Calculated properties

NiPd4Fe4Mn [P4mm]; r2SCAN (remark: doubtful); real refractive index (589 nm): 2.767
SnTe2 [Pa-3], (111) in-plane biaxial strain of -1.5%; HSE06; volume per atom: 36.4 Å³ per atom
ReWS3Se [P3m1]; r2SCAN+D3(BJ); elastic stiffness constant C13: 15.10 GPa; elastic stiffness constant C33: 58.27 GPa; elastic stiffness constant C44: 17.80 GPa; largest atomic spin magnetic moment: 0.724 μB; Poisson's ratio (Voigt–Reuss–Hill average): 0.293
Pb2Sn2SeTe3 [I4/mmm]; TM (remark: doubtful: it includes the strain energy of another functional's geometry); ΔE_f: -0.35 eV atom⁻¹
GaNiPtTi [F-43m]; PET-OMat-S (machine-learned potential) (remark: doubtful: the cell is unstable against strain in DFT); elastic stiffness constant C11: 158.2 GPa; elastic stiffness constant C12: 182.1 GPa; elastic stiffness constant C44: 30.09 GPa
NbTiSb [P4/nmm]; vdW-DF-cx; bulk modulus: 147 GPa
Ga2AgCuW4 [Pm]; HSE06; volume per atom: 15.6 Å³ per atom
CoRu6Mo [Cmm2], +0.8% [010] uniaxial strain; r2SCAN; d_max from Ru to its first coordination shell: 2.773 Å; mean transverse strain ε_trans: -0.203 %
V2Rh [I4/mmm]; PBEsol; ΔE_f: -0.24 eV atom⁻¹
Si [Ia-3]; PET-OMAD-S (machine-learned potential); volume per atom: 18.0 Å³ per atom [experiment: volume = 18.26 Å³/atom (diffraction)]
Sn2Al3IrScY2 [Amm2]; SevenNet-0 (machine-learned potential); G_H: 20.50 GPa; Hill Young's modulus E_H: 55.94 GPa; Poisson's ratio (Voigt–Reuss–Hill average): 0.365; longitudinal sound velocity v_l (polycrystalline): 3.907 km/s; polycrystalline shear wave velocity: 1.804 km/s; θ_D from elastic constants: 217.6 K
Lu5Se4S [I4/mmm]; SOGGA11; ΔE_f: -1.79 eV atom⁻¹
NiAl2S4 [C2/m]; PET-OMat-S (machine-learned potential) (remark: not the ground state); ΔE_f: -0.77 eV atom⁻¹
PtSeTe [C2/m]; r2SCAN+rVV10; ΔE_f: -0.40 eV atom⁻¹
CBr4N2S3 [Pna21], at a pressure of 2 GPa; TASK; average electron effective mass: 4.51 m0
Cs4AsI [R-3m]; r2SCAN (remark: doubtful: the gap is so narrow that the bands may be crossed or inverted); theoretical band-gap energy: 0.12 eV
Cu5Ru3Nb8 [P4mm]; r2SCAN; volume per atom: 15.4 Å³ per atom
Ba3AsClBr2 [P4/mmm]; HSE06; ΔE_f: -2.15 eV atom⁻¹
ScGaAl2N4 [C2/m]; HSE06; theoretical band-gap energy: 3.12 eV
PbFI, two-dimensional (2D) nanosheet, uniaxially strained in-plane by +2%, normal to a shortest lattice vector; PBEsol; wavenumber of the lowest-lying optical phonon at the Brillouin zone centre (negative if imaginary): 35.95 cm⁻¹
In2YbO4 [C2/m], sheared by +1.5% between the [0001] and [1-100] axes; PBEsol (remark: doubtful: it relaxed to a cell whose proportions differ from the given one's by over 8%; 4f levels left out); theoretical band-gap energy: 0.55 eV
C3S2 [Cmce]; r2SCAN (remark: doubtful); hole eff. mass (directional harmonic avg.): 0.877 m0
Pb2ZnMg3S4Se2 [P1], (001) in-plane biaxial strain of -0.75%; r2SCAN; average electron effective mass: 0.61 m0
Au3Ti [Pm-3m]; EAM (force field); G_H: 24.72 GPa; Hill Young's modulus E_H: 70.11 GPa; elastic stiffness constant C11: 158.3 GPa; elastic stiffness constant C12: 134.5 GPa; elastic stiffness constant C44: 40.08 GPa; Poisson's ratio (Voigt–Reuss–Hill average): 0.418
SbPSe [P4/nmm]; HSE12; theoretical band-gap energy: 0.00 eV
ZrCu2O3 [P21/m]; rVV10; ΔE_f: -1.89 eV atom⁻¹
Ta2CN [P4/mmm]; r2SCAN; volume per atom: 10.9 Å³ per atom
InYCl6 [C2/c]; r2SCAN+rVV10 (remark: doubtful); hole eff. mass (directional harmonic avg.): 1.571 m0
Ni3RuV3Si5 [R3m]; MACE-MPA-0 (machine-learned potential); G_H: 30.29 GPa; Hill Young's modulus E_H: 84.14 GPa; elastic stiffness constant C11: 155.8 GPa; elastic stiffness constant C12: 94.78 GPa; elastic stiffness constant C13: 116.6 GPa; elastic stiffness constant C33: 182.3 GPa
TaB2 [P6/mmm], on the lattice of CrB2; PBEsol; elastic stiffness constant C13: 495.8 GPa; elastic stiffness constant C33: 1084 GPa; elastic stiffness constant C44: 502.3 GPa; Poisson's ratio (Voigt–Reuss–Hill average): 0.249; longitudinal sound velocity v_l (polycrystalline): 8.945 km/s; polycrystalline shear wave velocity: 5.174 km/s
cuprite Cu2O, sheared by +6.75% between the [110] and [001] axes; PBEsol+D3; theoretical band-gap energy: 0.42 eV [experiment: unstrained Cu2O (cuprite, Pn-3m): band gap = 2.15 eV (time-resolved two-photon photoemission)]
Al2CoLu [Cmcm]; PBEsol; average DOS within approximately ±0.2 eV of the Fermi level: 0.669 states/eV per atom; G_H: 54.16 GPa; Hill Young's modulus E_H: 138.7 GPa; Poisson's ratio (Voigt–Reuss–Hill average): 0.281; longitudinal sound velocity v_l (polycrystalline): 4.937 km/s; polycrystalline shear wave velocity: 2.726 km/s